Calculated properties

HSE06 predicts that Mg4Al2Te7 (C2) has a theoretical energy gap of 2.93 eV.
r2SCAN+rVV10 gives the (103) surface of Al2SbAs (I-42d) a specific surface energy of 1.01 J m⁻².
the Boltzmann equation for a metal (on r2SCAN's electron-phonon coupling, with PBEsol's spin-orbit correction) predicts that Ta2Mo4C3N3 (Amm2) has an electronic mean free path ℓ at T = 300 K from r²SCAN, with any spin–orbit coupling correction included of 31.1 nm, a ρph(300 K) from r2SCAN with any SOC correction of 11.20 micro-ohm cm, an electrical resistivity of a square nanowire 8 nm wide at 300 K (r2SCAN, with any SOC correction) of 19.1 micro-ohm cm, an electron transport relaxation time τtr at 300 K (Drude model, r2SCAN, incl. any SOC correction) of 55.0 fs, a resistivity anisotropy ρ_max/ρ_min (r2SCAN, with any spin-orbit correction) of 4.04 and a lowest principal value of ρe-ph at 300 K from r2SCAN with any correction for spin-orbit interaction of 7.55 micro-ohm cm.
HSE06 gives rock-salt PbTe (Fm-3m) a net spin moment of 0.00 μB per atom.
Boltzmann equation in r2SCAN+rVV10, with Mn's mass set to 186.2 predicts that tetragonal AlMnSi (I4mm) (temperature: 300, grain: 20, mass of: Mn, mass: 186.2) has a coherence fraction κC/(κP + κC) at 300 K from r2SCAN BTE calculations with one element's mass modified of 0.39 %, a relative weight of four-phonon processes in the scattering of heat-conducting phonons at 300 K after changing the mass of one atomic species (r2SCAN Boltzmann transport) of 2.3 %, a mean free path above which phonons carry half of the heat at 300 K (Boltzmann transport equation, r²SCAN, altered mass for one element) of 61.4 nm, a lattice thermal conductivity along the a axis at 300 K from the Boltzmann transport equation in r2SCAN with the atomic mass of one element changed of 23.72 W/(m·K), a r2SCAN lattice thermal conductivity κ_lat in the b direction at 300 K from the Boltzmann transport equation with one element's mass altered of 23.72 W/(m·K) and a κL along c at 300 K (r2SCAN BTE, mass of one atomic species changed) of 21.88 W/(m·K).
HSE06 predicts that Be6GeO8 (P-42m) has a theoretical energy gap of 6.87 eV.
Boltzmann equation in PET-MAD, on a structure that the potential relaxed and DFT didn't gives orthorhombic BiMgNa (Pbca) (temperature: 300) a mean phonon thermal conductivity κph at 300 K from the Peierls-Boltzmann equation with a learned interatomic potential of 0.90 W/(m·K), a lattice thermal conductivity along the most conductive direction at 300 K from the Boltzmann transport equation with a machine-learned potential of 0.99 W/(m·K), a LTC in the most thermally resistive direction at 300 K from the phonon Boltzmann equation with MLIP force constants of 0.84 W/(m·K), a κL,max/κL,min at 300 K (MLIP, BTE) of 1.18, a Tr(κL)/3 of the isotope-pure crystal at 300 K from the phonon Boltzmann equation with an ML interatomic potential of 0.91 W/(m·K) and an average phonon broadening relative to mode frequency at 300 K from the BTE with a machine-learning force field of 3.90 %.
AMSET without the carriers' screening of phonons (r2SCAN's bands fitted to HSE06's, with spin-orbit coupling) gives monoclinic TeSe2 (C2) a S (AMSET, ne = 10¹⁹ cm⁻³, T = 600 K) of -251 μV/K, an intrinsic electron–polar-phonon scattering rate at 600 K of 28.5 per ps, a fraction of electron scattering due to polar phonons in the pure crystal at 600 K of 60 % and an n-type electrical conductivity from AMSET at a carrier density of 10¹⁹ cm⁻³ and T = 600 K of 198 S/cm.
phonons alone in r2SCAN, at 300 K gives trigonal Ag11ScLi2B4 (P-3m1) (spin-orbit: if heavy) a ρph(300 K) from r2SCAN with any SOC correction of 5.24 micro-ohm cm and an electronic mean free path ℓ at T = 300 K from r²SCAN, with any spin–orbit coupling correction included of 24.9 nm.
r²SCAN predicts that Ir2Al3 (P-4c2) has a spin polarization P of the electric current (P < 0 for minority spin) of 0.00 %, a smallest principal plasma frequency of 2.68 eV, a plasma frequency maximized over polarization directions of 4.83 eV, a ρ × λ of 23.3 10⁻¹⁶ Ω m², a product of bulk resistivity and mean free path along the most favourable axis of 13.6 10⁻¹⁶ Ω m² and a ρλ along the worst axis of 36.3 10⁻¹⁶ Ω m².
r²SCAN predicts that orthorhombic Ag2BaSiO4 (I222) (carriers: holes, per-atom: 0.1) has a SC transition temperature (r2SCAN, hole-doped, 0.1 h⁺/atom) of 1.1 K, a r2SCAN-based critical temperature for superconductivity in anisotropic theory under p-type doping of 0.1 holes per atom of 1.2 K, an e-ph coupling parameter for 0.1 doped holes per atom using the r²SCAN functional of 0.51 and an ω_log (r2SCAN, 0.1 holes/atom) of 8.8 meV.
r2SCAN+rVV10 gives tetragonal ordered Mg0.25Hg0.25Cd0.5Se (I-42m) a compression modulus of 53 GPa.
r²SCAN gives Cs3Bi2NbV2O12 (Cc) a volume of 18.6 Å³ per atom.
r2SCAN+rVV10 predicts that Hf(SeO3)2 (P-3) has a formation enthalpy of -1.81 eV atom⁻¹.
r²SCAN gives tetragonal HfTm4N5 (I4/m) (remark: 4f moments left out) a net spin moment of 0.00 μB per atom.
r²SCAN predicts that tetragonal NbTa2B3O12 (I41/amd) has a compression modulus of 293 GPa.
G₀W₀@r2SCAN, with spin-orbit coupling where it matters, averaged at 300 K, over all directions gives rhombohedral SnScS3 (R-3) (start: r²SCAN, carriers: holes) an average effective mass of holes in one-shot GW of 0.89 m0.
r²SCAN gives orthorhombic Ni5LaGe2 (Immm) a lowest principal value of ρe-ph at 300 K from r2SCAN with any correction for spin-orbit interaction of 34.90 micro-ohm cm.
HSE06 predicts that tetragonal TcLaO5 (P4/nmm) has a theoretical smallest valence-to-conduction band separation at the same k-point of 3.18 eV and a theoretical band gap with SOC of 3.09 eV.
r²SCAN predicts that Heusler AlTiRu2 (Fm-3m) has a compression modulus of 227 GPa.
r2SCAN, from the optical spectrum gives monoclinic Sc3La2O7 (C2/m) a Drude plasma frequency of 2.47 eV.
Measurements on HfSi2 (Cmcm) find a volume of 16.23 Å³/atom (diffraction). r2SCAN+D4 gives ZrSi2-type HfSi2 a volume of 16.1 Å³ per atom.
r2SCAN+U predicts that the (10-12) trigonal V2Ni4O9 surface (P-3c1) has a specific surface energy of 1.24 J m⁻².
r²SCAN predicts that cubic SnK8Sb4 (Fd-3m) (temperature: 300) has a κL along the highest-κ direction at 300 K (r2SCAN, BTE) of 0.78 W/(m·K), a directionally averaged lattice thermal conductivity κl at 300 K for a monoisotopic composition (Peierls–Boltzmann equation, r2SCAN) of 0.78 W/(m·K), a four-phonon contribution to the total scattering rate of heat-carrying phonons at 300 K (BTE, r2SCAN) of 8.0 %, a Λ at κ_cum/κL = 0.5 (r2SCAN phonon BTE, 300 K) of 24.5 nm, a phononic thermal conductivity κph parallel to the crystallographic a axis at 300 K from the BTE at the r2SCAN level of 0.78 W/(m·K) and a κ_lat,b (300 K, BTE, r2SCAN) of 0.78 W/(m·K).